Simulation summary

Crystal  Symmetry  Case  Method  Remark  Result  experiment
Cr-Mn-Al compound CrMnAl  I4mm  -  HSE06 hybrid DFT  -  near-Fermi-level density of states (DOS, window half-width ≈ 0.2 eV) 0.362 states/eV per atom; Fermi velocity averaged over the Fermi surface 4.481 10⁵ m/s  -
MnP-type WP  -  +1.8% shear strain between [001] and [100]  SCAN+rVV10  -  near-Fermi-level density of states (DOS, window half-width ≈ 0.2 eV) 0.356 states/eV per atom  -
GeMoSe3Te  Pm  -  r2SCAN meta-GGA  -  near-Fermi-level density of states (DOS, window half-width ≈ 0.2 eV) 0.445 states/eV per atom  -
Ru2CoSi  F-43m  -  r2SCAN meta-GGA  -  near-Fermi-level density of states (DOS, window half-width ≈ 0.2 eV) 0.549 states/eV per atom; Fermi velocity averaged over the Fermi surface 3.839 10⁵ m/s; spin polarisation near the Fermi level 1.77 %; highest spin magnetic moment among all atomic sites 1.782 μB  -
C15 ScCo2  -  on the lattice of UCo2  OFR2  -  near-Fermi-level density of states (DOS, window half-width ≈ 0.2 eV) 0.906 states/eV per atom; spin polarisation near the Fermi level -32.76 %; highest spin magnetic moment among all atomic sites 1.087 μB  -
barium silver tin silicide (BaAg2SnSi)  I4mm  -  r2SCAN-L  -  near-Fermi-level density of states (DOS, window half-width ≈ 0.2 eV) 0.385 states/eV per atom  -
Heusler ScPd2Pb  -  -  DFT (PBEsol)  -  near-Fermi-level density of states (DOS, window half-width ≈ 0.2 eV) 0.485 states/eV per atom; Fermi velocity averaged over the Fermi surface 5.286 10⁵ m/s  -
chromium sulfide (CrS)  P63/mmc  -  LDA+SOC  not the ground state  near-Fermi-level density of states (DOS, window half-width ≈ 0.2 eV) 0.982 states/eV per atom; highest spin magnetic moment among all atomic sites 1.972 μB; maximum on-site orbital magnetic moment (absolute value) 0.006 μB  CrS (C2/c): ordered moment 3.4 μB (for Cr, 77 K)
Co2AgCuAl6  P3m1  -  r2SCAN-L  -  near-Fermi-level density of states (DOS, window half-width ≈ 0.2 eV) 0.360 states/eV per atom  -
HfTaSeTe3  Pm  -1% biaxial strain in the (001) plane  optB88-vdW  -  near-Fermi-level density of states (DOS, window half-width ≈ 0.2 eV) 0.461 states/eV per atom  -
Y2CoMnCSi2  Cm  -3% uniaxial strain along [001], other dimensions held  AM05  -  near-Fermi-level density of states (DOS, window half-width ≈ 0.2 eV) 0.409 states/eV per atom  -
Ti-Ta-Mo compound TiTa2Mo5  I4/mmm  +1.6% uniaxial strain along [110]  r2SCAN meta-GGA  -  near-Fermi-level density of states (DOS, window half-width ≈ 0.2 eV) 0.768 states/eV per atom; strain energy per atom 1.840 meV/atom; σ_uniaxial (tensile > 0) 2.684 GPa  -
Co-Pt-Al compound Co2PtAl3  Cmmm  -  HSE06 hybrid DFT  -  near-Fermi-level density of states (DOS, window half-width ≈ 0.2 eV) 0.226 states/eV per atom  -
titanium niobium nitride (Ti2NbN3)  Immm  -1% biaxial strain in the (010) plane  DFT (PBEsol)  -  near-Fermi-level density of states (DOS, window half-width ≈ 0.2 eV) 0.415 states/eV per atom; strain energy per atom 4.988 meV/atom; average in-plane stress (tensile positive) -8.166 GPa  -
yttrium scandium gold silicide (YScAu2Si2)  P3m1  -  WC  -  near-Fermi-level density of states (DOS, window half-width ≈ 0.2 eV) 0.495 states/eV per atom  -
MnTe2  R-3m  -1.6% biaxial strain in the (0001) plane  r2SCAN+rVV10  -  near-Fermi-level density of states (DOS, window half-width ≈ 0.2 eV) 0.419 states/eV per atom; spin polarisation near the Fermi level 65.40 %; highest spin magnetic moment among all atomic sites 3.628 μB; strain energy per atom 3.234 meV/atom; average in-plane stress (tensile positive) -1.181 GPa  unstrained MnTe2 (pyrite, Pa-3): ordered moment 5 μB (for Mn)
aluminum vanadium chromium nitride (Al2VCr2N5)  R3m  -  DFT (PBEsol)  doubtful: the average over energy may be far from the value at the Fermi level itself, and can even change the other way  near-Fermi-level density of states (DOS, window half-width ≈ 0.2 eV) 0.269 states/eV per atom  -
Au-In-Sn-Bi compound Au3InSnBi  R3  -  r2SCAN+rVV10  -  near-Fermi-level density of states (DOS, window half-width ≈ 0.2 eV) 0.399 states/eV per atom  -
In3GaAs3P  P4/mmm  -1.2% biaxial strain in the (001) plane  SCAN  -  near-Fermi-level density of states (DOS, window half-width ≈ 0.2 eV) 0.507 states/eV per atom  -
Ta-W compound TaW7  C2/m  +1.6% uniaxial strain along [100], other dimensions held  r2SCAN meta-GGA  -  near-Fermi-level density of states (DOS, window half-width ≈ 0.2 eV) 0.352 states/eV per atom; strain energy per atom 6.085 meV/atom; σ_uniaxial (tensile > 0) 7.391 GPa  -
calcium cobalt nickel germanide (CaCoNiGe2)  I-4m2  -3% biaxial strain in the (001) plane, other dimensions held  DFT-LDA  -  near-Fermi-level density of states (DOS, window half-width ≈ 0.2 eV) 0.693 states/eV per atom; highest spin magnetic moment among all atomic sites 0.000 μB; strain energy per atom 21.56 meV/atom; average in-plane stress (tensile positive) -8.261 GPa  -
W  I4/mmm  -  HSE06 hybrid DFT  -  near-Fermi-level density of states (DOS, window half-width ≈ 0.2 eV) 0.464 states/eV per atom; Fermi velocity averaged over the Fermi surface 9.304 10⁵ m/s  -
cobalt iron silicide (Co2FeSi)  Fm-3m  +3% uniaxial strain along [111]  MGGAC  -  near-Fermi-level density of states (DOS, window half-width ≈ 0.2 eV) 0.161 states/eV per atom; Fermi velocity averaged over the Fermi surface 9.575 10⁵ m/s; spin polarisation near the Fermi level 75.20 %; highest spin magnetic moment among all atomic sites 3.137 μB  unstrained Co2FeSi (L2_1 full Heusler, Fm-3m): ordered moment 2.6 μB (for Fe, 300 K, XMCD at L2)
CaSiS3  Pm-3m  -  r2SCAN meta-GGA  -  near-Fermi-level density of states (DOS, window half-width ≈ 0.2 eV) 0.360 states/eV per atom; VRH shear modulus G 42.94 GPa; VRH-averaged elastic modulus E 108.8 GPa; C11 129.1 GPa; C12 52.27 GPa; C44 46.26 GPa  -